{"compound": "alpha-ClCs", "space_group": "Pm3̄m, #221", "system": "on the r2SCAN+rVV10 structure", "method": "QSGW with the vertex", "calculated energy band gap [eV]": 8.56, "lab value": "band gap = 8.3 eV"}
{"compound": "PdSe", "space_group": "P4₂/mbc, #135", "method": "HSE", "calculated energy band gap [eV]": 0.95, "lab value": "PdSe (B34, P42/m): band gap = 0.2 eV (polycrystal, thermal gap, n-type)"}
{"compound": "B₁₁Ba₄FO₂₀", "space_group": "Cmc2₁, #36", "method": "HSE", "calculated energy band gap [eV]": 6.66}
{"compound": "bixbyite Dy₂O₃", "system": "on the r2SCAN structure", "method": "G0W0 from PBE", "remark": "4f levels left out", "calculated energy band gap [eV]": 5.82, "lab value": "band gap = 4.9 eV (optical edge)"}
{"compound": "Cs₂HgSe₂", "space_group": "Pbam, #55", "method": "B3LYP", "calculated energy band gap [eV]": 2.97, "lab value": "optical gap = 3.0 eV (at an unstated temperature, by diffuse reflectance, on a powder)"}
{"compound": "Sr2CuO2Cl2", "space_group": "I4/mmm", "method": "r2SCANh", "calculated energy band gap [eV]": 2.02, "lab value": "optical gap = 2.0 eV (roughly, at the peak of the charge-transfer exciton, at an unstated temperature, from the optical absorption spectrum)"}
{"compound": "SrHI3O9", "space_group": "P21/c", "system": "on the r2SCAN structure", "method": "B3LYP", "calculated energy band gap [eV]": 4.95}
{"compound": "helvite (Be₃Mn₄O₁₂SSi₃)", "method": "LAK", "calculated energy band gap [eV]": 3.57}
{"compound": "thio-LISICON GeLi₄S₄", "system": "on the r2SCAN structure", "method": "G0W0 from r2SCAN", "calculated energy band gap [eV]": 4.59, "lab value": "band gap = 4.13 eV (orthorhombic)"}
{"compound": "Fe₂MgO₄", "space_group": "Imma, #74", "system": "on the r2SCAN+U structure", "method": "CAM-B3LYP", "calculated energy band gap [eV]": 5.80}
{"compound": "Tl3TaS4", "space_group": "I-43m", "method": "PBE0", "calculated energy band gap [eV]": 3.96, "lab value": "optical gap = 2.6 eV (optical transmittance edge)"}
{"compound": "LaO₃Rh", "space_group": "Pnma, #62", "system": "on the r2SCAN structure", "method": "G0W0 from PBE", "calculated energy band gap [eV]": 1.21, "lab value": "band gap = 1.6 eV"}